Simulation summary

rhombohedral indium sesquioxide, (0001) face, 14.8 Å thick layer by PBE0@PBE => E_vac − E_CBM 4.74 eV [expt.: In2O3 (Ia-3): electron affinity = 4.5 eV]
Al₂PSb [P4̄m2], neutral Al-on-P antisite, vs. pure elements, 32 atoms/cell by DFT-PBE => formation energy 2.89 eV
wurtzite silicon carbide, (101̄0) face, film thickness: 10.7 Å, termination: H by DFT-PBEsol => calculated electronic band gap 2.58 eV [expt.: bulk SiC (2H, P63mc): band gap = 3.2 eV]
Si₉C [Imm2], (100) face, 3.7 Å thick layer by DFT (LDA) => calculated electronic band gap 0.76 eV
Si₃CSn₂ [P3m1], substitutional Bi impurity at the Si site (next to 1 Si and 3 Sn), 1/12 substitution by LAK => D(E) averaged from about 0.4 eV below to about 0.4 eV above E_F 0.169 states/eV per atom
In5GaSe5S [Cm], sheet, 1 layer by PBE+D3(BJ) (remark: doubtful) => E_vac − E_CBM 4.24 eV
rocksalt barium sulphide [Fm3̄m], substitutional P impurity at the S site, 1/16 substitution by DFT-PBEsol (remark: doubtful) => net magnetic moment of the simulation cell (spin only) 0.999 μB
InGaAlAs₃ [Cm], (010) face, 4.1 Å thick layer by DFT-PBEsol => surface energy per unit area 0.56 J/m²
CdHgZnTe₃ [Imm2], (010) face, 4.6 Å thick layer by HSE06@PBE => calculated E_g^dir 2.259 eV
Al2AsSb [R3m], (11-20) surface, 4.2 Å film by DFT-PBEsol (remark: doubtful: it includes the strain energy of another functional's geometry) => surface energy per unit area 0.59 J/m²
lonsdaleite-type tin, (0001) face, film thickness: 15.1 Å, termination: H by DFT-r2SCAN => E_vac − E_CBM 4.48 eV
NaAgBi2Cl8, sheet by DFT-PBEsol => E_vac − E_VBM 6.26 eV
SnPbSi₂Ge₄ [Cm] by DFT-PBE => crystal density 5.310 g cm⁻³, average nearest-neighbor distance 2.500 Å, a-axis lattice constant 13.90 Å, cell length b 4.182 Å, lattice constant c 7.342 Å, conventional unit cell angle β 99.63 deg
HfZrO₄ (HZO) [P2₁/c], (010) face, 4.8 Å thick layer by HSE06@PBE => E_vac − E_VBM 8.83 eV
WMoSe₄ [P6̄m2], substitutional Sb impurity at the W site, doped at 1 in 4, biaxially strained by +2.4% in the (0001) plane by rev-vdW-DF2 (remark: doubtful: the moment doesn't fit the electron count, so bands are partly filled on this k-mesh) => net magnetic moment of the simulation cell (spin only) 0.611 μB, highest spin magnetic moment among all atomic sites 0.116 μB
RuNiAl₂ [P4/mmm], (110) face, 6.3 Å thick layer by DFT-PBEsol => D(E) averaged from about 0.2 eV below to about 0.2 eV above E_F 0.490 states/eV per atom
MgGeSi₂O₆ [R3], 2D slab, thickness 1 layer by rev-vdW-DF2 (remark: doubtful) => hole effective mass m_h* harmonically averaged over directions 8.486 m₀
Ti₄CN₃ [C2/m], (010) face, 6.0 Å thick layer by DFT (LDA) => calculated electronic band gap 0.00 eV
LiBeAs [P4/nmm] by PBEsol+D3(BJ) => V/N 13.4 Å³/atom [expt.: volume = 14.57 Å³/atom (diffraction)]
GeSi₂N₄ [Pm], neutral Ge vacancy (site 2 of 2), cell size N_atoms = 28 by DFT-PBE (remark: doubtful) => highest spin magnetic moment among all atomic sites 0.571 μB
CaAg₂P₂ [I4/mmm] by DFT (LDA) => D(E) averaged from about 0.2 eV below to about 0.2 eV above E_F 0.380 states/eV per atom
Ga₃PAs₂ [Imm2], substitutional Se impurity at the P site, 1/5 substitution by PET-OMAD-S (machine-learned potential) => substitution energy E_sub -0.15 eV
Pb₂TeS [P4/mmm], (110) face, 12.6 Å thick layer by DFT-PBEsol => E_vac − E_VBM 4.48 eV
C40 tantalum disilicide [P6₄22] by DFT-PBE (remark: doubtful: it includes the strain energy of another functional's geometry) => ΔH_f -0.47 eV per atom [expt.: formation enthalpy = -28 kcal/mol, or -0.405 eV/atom (C40)]